As measured, unstrained CaSe (NaCl structure, Fm-3m) has a band gap of 3.85 eV (2 K, indirect, X-Gamma). Calculations on NaCl-type calcium selenide (+2.25% uniaxial strain along [001]) with GW (G₀W₀@PBE) yield a calculated band gap of 3.63 eV.

Calculations on tetragonal Cd2MgTe3 (I-4m2) with DFT-PBEsol yield a hole mass (harmonic mean over directions) of 0.231 m_e.

With DFT-PBEsol, we obtain for hexagonal InLaGe (P6_3/mmc) an elastic Debye temperature of 244.1 K.

With PBEsol on HSE06 bands with spin–orbit coupling, we obtain for rocksalt barium selenide (-2% biaxial strain in the (001) plane) an electron mobility at 300 K (mean over directions) of 45.80 cm²/(V s), an electron mobility at 300 K (in the strained plane, on average) of 46.35 cm²/(V s) and an electron mobility at 300 K (normal to the strained plane) of 44.68 cm²/(V s).

With DFT-r2SCAN, we obtain for rutile tin dioxide (P4_2/mnm) (-2.4% biaxial strain in the (001) plane, other dimensions held) a hole mass (harmonic mean over directions) of 1.344 m_e, an energy relative to the unstrained cell of 21.55 meV/atom and a mean in-plane stress, positive in tension of -12.18 GPa.

With PET-MAD-S 1.6 (machine-learned potential), we obtain for rhombohedral Al2YScN4 (R3m) a formation energy of -1.61 eV/atom.

With PBEsol+D3(BJ), we obtain for rhombohedral KS3Br (R3m) a formation energy of -0.49 eV/atom.

Calculations on tetragonal ordered Sc0.5In0.5N (P4/nmm) (2 + 2 superlattice) with DFT-PBEsol yield a formation energy of -0.92 eV/atom.

Calculations on BeHgZnTe3 (P3m1) with HSE06@PBE yield a calculated smallest direct gap of 1.395 eV.

In experiments on HgS (F-43m), the volume is 25.05 Å³/atom (diffraction). With DFT-PBE, we obtain for beta-HgS (F-43m) a volume of 27.0 Å³/atom.

With DFT-PBEsol, we obtain for tetragonal ordered Ga0.5Al0.5P (P-4m2) a hole mass (harmonic mean over directions) of 0.270 m_e.

Calculations on half-Heusler NiTiSi with DFT-PBEsol yield a formation energy of -0.82 eV/atom.

As measured, unstrained CaS (NaCl type, Fm-3m) has a band gap of 4.43 eV (single crystal, 2 K, indirect, X conduction band to Gamma valence band). Calculations on cubic CaS (calcium sulfide) (Fm-3m) (on the lattice of SrS) with HSE06@PBE yield a calculated band gap of 3.85 eV.

Measurements on unstrained GaAs (F-43m) find a shear modulus of 46.6 GPa, a Young's modulus of 124 GPa and a Poisson's ratio of 0.24. With DFT-PBEsol, we obtain for GaAs (gallium arsenide) (-3% biaxial strain in the (001) plane) a shear modulus (Hill average) of 43.38 GPa, a Young's modulus (Hill average) of 110.5 GPa, an energy relative to the unstrained cell of 16.26 meV/atom, a mean in-plane stress, positive in tension of -3.728 GPa and a Poisson's ratio (Hill average) of 0.273.

When NiAs (P63/mmc) is measured, the volume is 14.07 Å³/atom (diffraction). Calculations on niccolite (nickel arsenide) with DFT (LDA) yield a volume of 13.5 Å³/atom.

Experiment gives unstrained ZnO (wurtzite, P63mc) a bulk modulus of 142.6 GPa. With DFT-PBEsol, we obtain for ZnO (zinc oxide) (+1% biaxial strain in the (0001) plane) a bulk modulus of 141 GPa.

Experiment gives GaN (P63mc) a C33 of 398 GPa (single crystal, 300 K), a C44 of 105 GPa (wurtzite, single crystal, bulk), a Poisson's ratio of 0.18 (single crystal, 298 K), a Knoop hardness of 10.8 GPa (wurtzite, 300 K), a longitudinal speed of sound of 7.8 km/s (from the single-crystal elastic constants) and a transverse speed of sound of 4.44 km/s (from the single-crystal elastic constants). Calculations on wurtzite GaN (P63mc) with DFT-PBEsol yield an elastic constant C33 of 384.0 GPa, an elastic constant C44 of 91.04 GPa, a Poisson's ratio (Hill average) of 0.263, a Vickers hardness (empirical estimate) of 16.14 GPa, a longitudinal speed of sound in a polycrystal of 7.376 km/s and a transverse speed of sound in a polycrystal of 4.181 km/s.

Calculations on rhombohedral W3Ta2 (R-3m) with PBE+rVV10L yield a density of states within about 0.2 eV of the Fermi level of 0.417 states/eV per atom.

Calculations on Al (aluminum) (+0.5% biaxial strain in the (110) plane) with MEAM (force field) yield an energy relative to the unstrained cell of 0.310 meV/atom and a mean in-plane stress, positive in tension of 0.600 GPa.

Calculations on trigonal Mg2ZnN2 (P-3m1) with DFT-r2SCAN yield a density of 4.201 g/cm³, a mean distance to the nearest neighbour of 2.117 Å, a lattice constant a of 3.450 Å, a lattice constant c of 5.444 Å and a mean distance from the Zn site to its 6 nearest neighbours of 2.403 Å.

Experiment gives unstrained SrCl2 (Fm-3m) a band gap of 7.5 eV (Cl K and L2). Calculations on cubic strontium chloride (+1% biaxial strain in the (110) plane, other dimensions held) with PBE0@PBE yield a calculated band gap of 7.37 eV.

As measured, GeO2 (P42/mnm) has a bulk modulus of 257.6 GPa (rutile structure, 298 K, adiabatic). With DFT-PBEsol, we obtain for tetragonal germania a bulk modulus of 229 GPa.

When Si (Fd-3m) at ambient pressure is measured, the thermal conductivity is 156 W/(m K) (300 K, handbook value) and the refractive index is 3.49 (median index). When Si (diamond, Fd-3m) at ambient pressure is measured, the electronic permittivity is 12. Calculations on Si (silicon) (at 6 GPa) with DFT-PBEsol yield a mean electronic relative permittivity of 13.22, a mean lattice thermal conductivity at 300 K of 120.0 W/(m K), a mean lattice thermal conductivity at 300 K with a single isotope of each element of 127.5 W/(m K), a long-wavelength refractive index (mean over directions) of 3.636 and a birefringence (extraordinary less ordinary index) of 0.000.

With DFT-r2SCAN, we obtain for rhombohedral KN3 (potassium azide) (R-3m) an electron effective mass of 1.05 m_e.

Experimentally, Cu2BaSe2 (Pnma) has an optical gap of 1.8 eV (roughly, at room temperature, by optical transmission and diffuse reflectance, on a polycrystal). With HSEsol, we obtain for tetragonal Cu2BaSe2 (I4/mmm) a calculated smallest direct gap of 1.181 eV.

Calculations on YAu2 (I4/mmm) with DFT-r2SCAN yield a density of states within about 0.2 eV of the Fermi level of 0.343 states/eV per atom and a mean Fermi velocity of 6.764 10⁵ m/s.

With DFT-PBEsol, we obtain for hexagonal Ga2V (P6/mmm) a density of states within about 0.2 eV of the Fermi level of 0.705 states/eV per atom, a mean Fermi velocity of 2.778 10⁵ m/s, an elastic constant C11 of 152.3 GPa, an elastic constant C12 of 165.7 GPa, an elastic constant C13 of 80.17 GPa and an elastic constant C33 of 284.9 GPa.

With DFT-PBE, we obtain for tetragonal TiTaC2 (P4/mmm) (1 + 1 superlattice) a Drude plasma energy (mean over directions) of 6.173 eV, a Drude plasma energy (in the basal plane) of 6.173 eV, a Drude plasma energy (along c) of 6.172 eV, a resistivity times mean free path, ρλ (mean over directions) of 9.437 10⁻¹⁶ Ω m², a resistivity times mean free path, ρλ (in the basal plane) of 9.443 10⁻¹⁶ Ω m² and a resistivity times mean free path, ρλ (along c) of 9.427 10⁻¹⁶ Ω m².

Calculations on cubic SnTa6Sb (Pm-3) with DFT (LDA) yield a formation energy of -0.13 eV/atom.

With PBE+D3, we obtain for zinc-blende ZnS (F-43m) (+0.75% uniaxial strain along [111]) an energy relative to the unstrained cell of 0.476 meV/atom and a uniaxial stress, positive in tension of 1.011 GPa.

In experiments on NbPt2 (Immm), the volume is 15.60 Å³/atom (diffraction). Calculations on NbPt2 (Immm) with PET-OMAD-S (machine-learned potential) yield a volume of 15.5 Å³/atom.

In experiments on unstrained Mg2Si (antifluorite, Fm-3m), the band gap is 0.77 eV (0 K, indirect). Calculations on cubic Mg2Si (magnesium silicide) (Fm-3m) (-2.25% uniaxial strain along [110]) with DFT-HSE06 (remark: doubtful: the step to a band edge, which was taken from another method's bands, may not hold here) yield a calculated band gap of 0.43 eV.